Q: What does r2SCAN meta-GGA give for BaAg2ZrTe4 [Cmm2, #35] (+3% [100] uniaxial strain) (remark: without LO-TO splitting)?
A: The highest optical phonon frequency at Γ is 231 cm⁻¹.

Task: estimate the DFT (PBEsol) result for ordered Zr0.5Ti0.5Ge [Pmma, #51].
Answer: distance from germanium to the furthest atom in its first coordination sphere 3.085 angstrom

Q: What does DFT (PBEsol) give for a nanosheet of ordered W0.5Mo0.5O3 (strained +1% along both in-plane axes) (remark: doubtful)?
A: The VBM depth below vacuum is 8.87 eV.

Task: estimate the DFT (PBE) result for WCrO6 [Pm, #6].
Answer: m_e* 1.53 m_e

Q: What does BLYP give for MnFe [P4/mmm, #123] (remark: doubtful: the run may have ended in a false, metastable or unconverged electronic or spin state)?
A: The density of states within about 0.2 eV of the Fermi energy is 1.510 states/eV per atom and the mean Fermi velocity ⟨v_F⟩ is 3.270 10⁵ m/s.

Task: estimate the revTPSS result for ordered Ge0.5Si2.5N4 [Pm, #6] (+2% [010] uniaxial strain).
Answer: calculated direct band gap 4.039 eV

Q: What does DFT (PBEsol) give for SnMgSiGeN4 [Cm]?
A: The atomic volume is 12.6 Å^3/atom.

Q: What does DFT (PBE) give for ordered Cd0.25Zn0.75S0.5Se0.5 [P3m1, #156]?
A: The atomic volume is 23.2 Å^3/atom.

When BP (F-43m) is measured, the volume is 11.77 Å³/atom (diffraction).
Task: estimate the optB88-vdW result for rock-salt boron monophosphide.
Answer: atomic volume 10.3 Å^3/atom

Q: What does DFT (PBEsol) give for NiCo3GeSi3 [R3] (at 7.5 GPa)?
A: The lattice parameter a is 6.206 angstrom, the lattice constant c is 7.676 angstrom, the crystal density is 7.633 g/cc, the average nearest-neighbour interatomic distance is 2.298 angstrom and the ⟨d⟩ from the Ni site to its 13 NNs is 2.520 angstrom.

Q: What does DFT (PBE) give for zinc tin trioxide [C2/m, #12] ((100) plane strained biaxially by +0.8%)?
A: The atomic volume is 12.9 Å^3/atom.

Q: What does r2SCAN meta-GGA give for ScInO3 [R32, #155]?
A: The formation energy per atom is -2.84 eV atom⁻¹.

Q: What does MACE-MPA-0+D3(BJ) (machine-learned potential) give for ScLuAl2O6 [I-42m, #121]?
A: The atomic volume is 9.5 Å^3/atom.

Q: What does DFT-LDA give for zirconium(IV) telluride [P-3m1, #164] ((0001) plane strained biaxially by +1.5%)?
A: The lowest ω_opt(Γ) (< 0 if imaginary) is 103.9 cm⁻¹.

Experiment gives Ba2BiTaO6 (R-3) a band gap of 3.2 eV (film, 40 nm, optical absorption).
Task: estimate the HSE06@PBE result for Ba2BiTaO6 [Pmm2, #25].
Answer: calculated direct band gap 3.391 eV

Q: What does DFT-LDA give for rock-salt InSb [Fm-3m] (+1.5% biaxial strain in the (001) plane)?
A: The lowest ω_opt(Γ) (< 0 if imaginary) is 90.57 cm⁻¹.

Q: What does DFT (PBEsol) give for WMo5C6 [Amm2, #38] (-0.5% [001] uniaxial strain)?
A: The atomic volume is 10.2 Å^3/atom.

Task: estimate the DFT (PBEsol) result for V2Nb3Ta2C7 [R3m, #160].
Answer: density of states within about 0.4 eV of the Fermi energy 0.412 states/eV per atom

Q: What does optB86b-vdW give for SrZrNi4P4 [C2/m] (-1.5% biaxial strain in the (100) plane)?
A: The density of states within about 0.2 eV of the Fermi energy is 0.315 states/eV per atom.

Task: estimate the DFT (PBEsol) result for CaAu2Se4 [I41/a, #88] (remark: doubtful: it includes the strain energy of another functional's geometry).
Answer: formation energy per atom -0.60 eV atom⁻¹

Q: What does PET-OMAD-S (machine-learned potential) give for In4AlGaAs4Sb2 [P3m1, #156] (-1.6% [1-100] uniaxial strain)?
A: The atomic volume is 28.2 Å^3/atom.

Task: estimate the PET-OMat-S (machine-learned potential) result for Co3Ni5B4 [Amm2, #38].
Answer: shear modulus (VRH average) 104.8 GPa and VRH-averaged elastic modulus E 276.7 GPa

Q: What does DFT (PBEsol) give for NaBiZr2O6 [R3]?
A: The m_h* (harmonic average over directions) is 2.881 m_e, the shear modulus (VRH average) is 61.67 GPa, the VRH-averaged elastic modulus E is 156.9 GPa, the C11 is 218.8 GPa and the C12 is 93.11 GPa.

Task: estimate the DFT (PBE) result for L12 PtCu3 (at the lattice parameters of PtNi3).
Answer: bulk elastic modulus 227 GPa

Task: estimate the DFT (PBE) result for Hf3SnO8 [P-4m2, #115] (external pressure of 12 GPa).
Answer: atomic volume 10.8 Å^3/atom

Q: What does PBE+D3(BJ) give for Mo4Se5Te3 [P3m1] (+3.6% biaxial strain in the (0001) plane)?
A: The energy relative to the unstrained structure is 30.32 meV/atom and the avg. in-plane stress (+ = tension) is 6.134 GPa.

Q: What does PW91 give for K2NaWF6 [Fm-3m] (remark: doubtful: it includes the strain energy of another functional's geometry)?
A: The formation energy per atom is -2.53 eV atom⁻¹.

When GeHfO4 (I41/a) is measured, the volume is 10.34 Å³/atom (diffraction).
Q: What does DFT (PBE) give for GeHfO4 [F-43m]?
A: The atomic volume is 26.0 Å^3/atom.

Q: What does DFT (PBEsol) give for ThPt2Ge2 [P4/nmm, #129] ((001) plane strained biaxially by -1%) (remark: doubtful)?
A: The energy relative to the unstrained structure is 1.716 meV/atom.

Measurements on SiC (R3m) find a = 3.079 Å (15R) and a density of 3.21 g/cm³ (15R).
Q: What does DFT (PBEsol) give for 15R-carborundum?
A: The lattice parameter a is 3.080 angstrom, the lattice constant c is 37.79 angstrom, the crystal density is 3.216 g/cc, the average nearest-neighbour interatomic distance is 1.886 angstrom and the minimum Si–neighbor distance d_min is 1.885 angstrom.

Task: estimate the PET-MAD-S 1.6 (machine-learned potential) result for ordered PbS0.5Se0.5 [R-3m, #166] (-1% [1-100] uniaxial strain) (remark: without LO-TO splitting).
Answer: highest optical phonon frequency at Γ 189 cm⁻¹

Q: What does DFT-LDA give for Pb2ZrHfO6 [R3m] (-0.8% uniaxial strain along [0001])?
A: The atomic volume is 13.9 Å^3/atom.